Simulation summary

Q: What does vdW-DF-cx give for CdCs2Ge3Se8 in #19?
A: The volume is 30.4 Å³/atom.
In the lab, it shows a volume of 31.10 Å³/atom (293 K, diffraction).